First-principles data

We ran PBEsol on Al3Ni3PtCo (space group Pm) and found that its D(E) averaged from about 0.2 eV below to about 0.2 eV above EF is 0.590 states/eV per atom.

When AgSc2SiN4 (space group P-6m2) (on the lattice of Sc2AgGeN4) is calculated with LDA (remark: doubtful), the D(E) averaged from about 0.2 eV below to about 0.2 eV above EF is 0.187 states/eV per atom.

We ran r²SCAN on Fe3MoLi4P4 (space group Amm2) (remark: doubtful) and found that its net spin moment is 0.2 μ_B/atom.

When NaKSe (space group F-43m) (on the lattice of RbNaSe) is calculated with SCAN, the computed minimum direct energy gap is 2.263 eV.

When AgCu2Sn (space group Pmm2) is calculated with LDA (remark: doubtful: it includes the strain energy of another functional's geometry), the formation enthalpy is 0.0 eV per atom.

When NbTa3C4 (space group C2/m) (+1% uniaxial strain along [001]) is calculated with TPSS, the D(E) averaged from about 0.2 eV below to about 0.2 eV above EF is 0.335 states/eV per atom.

When Ta2Fe2SrO9 (space group Cmc2_1) is calculated with PBE+U, the lattice constant a is 26.40 Å, the lattice parameter b is 5.672 Å and the lattice parameter c is 5.555 Å.

When ZnMgSe2 (space group Pmc2_1) is calculated with PBE, the ρ_calc is 4.065 g/cc, the average nearest-neighbour interatomic distance is 2.512 Å, the lattice constant a is 4.144 Å, the lattice parameter b is 7.206 Å, the lattice parameter c is 6.775 Å and the average nearest-neighbor distance at the 4-coordinate Se site is 2.543 Å.

We ran PBE on Ru2LaNaO6 (space group I-42m) (+1.6% biaxial strain in the (001) plane) and found that its ε⊥ (normal to the (001) plane) is -1.100 %.

When TiSiC2 (space group P3m1) (on the lattice of ZrSiC2) is calculated with PBEsol, the average nearest-neighbour interatomic distance is 2.016 Å and the average nearest-neighbor distance at the 4-coordinate Ti site is 2.086 Å.

We ran PET-MAD-S 1.6 (machine-learned potential) on PdPtRb4C4 (space group P-3m1) (+3% biaxial strain in the (0001) plane, other dimensions held) and found that its lowest zone-center optical phonon frequency (negative if imaginary) is 34.01 cm^-1.

When B2 NiAl (space group Pm-3m) (at 8 GPa) is calculated with r²SCAN, the atomic volume is 11 A^3/atom. When NiAl (Pm-3m) at ambient pressure is measured, the volume is 11.96 Å³/atom (diffraction).

We ran LDA on Al2PAs (space group Pmn2_1) and found that its isotropic shear modulus μ (Hill approximation) is 46.04 GPa, its VRH Young's modulus is 116.2 GPa, its Poisson's ratio νH in the Hill approximation is 0.262, its Vickers hardness (empirical model) is 6.952 GPa and its longitudinal wave speed cL in a polycrystal is 6.740 km/s.

We ran PBEsol on Ti2CaBaO6 (space group P4/mmm) (+6.75% shear strain between [110] and [001]) and found that its conduction-band effective mass is 0.54 m_e.

When LiC (space group P-6m2) is calculated with r2SCAN+D3(BJ), the D(E) averaged from about 0.2 eV below to about 0.2 eV above EF is 0.299 states/eV per atom and the total energy with respect to the Immm structure is 1676 meV per atom.

We ran PBE+D3(BJ) on Cd2Be2Se3Te (space group P3m1) and found that its computed E_gap is 1.2 eV.

When Bi3SbSe6 (space group R-3m) is calculated with PBE+D3(BJ) (remark: without LO-TO splitting), the highest Γ-point phonon frequency is 187 cm^-1.

When MgZnO2 (space group C2/m) (+2% uniaxial strain along [010]) is calculated with PBEsol (remark: without LO-TO splitting), the highest Γ-point phonon frequency is 562 cm^-1.

When β-gallium(II) sulfide (space group P6_3/mmc) is calculated with PBE+D3(BJ), the bulk modulus K is 36 GPa. In experiments on it, the bulk modulus is 37 GPa.

When Ga2AlScO6 (space group R3) is calculated with GW (G0W0 from PBE), the computed minimum direct energy gap is 5.731 eV.

We ran PBEsol on Cd5S4Se (space group I-4m2) and found that its lattice constant a is 4.164 Å, its lattice parameter c is 29.39 Å, its ρ_calc is 5.013 g/cc and its average nearest-neighbour interatomic distance is 2.540 Å.

We ran PBE on WTiO4 (space group I-4m2) (+1.2% shear strain between [100] and [001]) and found that its average nearest-neighbour interatomic distance is 1.970 Å, its minimum first-shell distance around W is 1.968 Å and its longest W bond length in the first coordination shell is 2.062 Å.

When Zn2MgCdTe4 (space group Pmm2) (+1.5% uniaxial strain along [010]) is calculated with HSE06@PBE, the computed E_gap is 1.8 eV.

When stannite-type CZTSe (+0.8% biaxial strain in the (001) plane) is calculated with PBEsol, the atomic volume is 23 A^3/atom. Experiment gives unstrained Cu2ZnSnSe4 (I-42m) a volume of 22.93 Å³/atom (diffraction).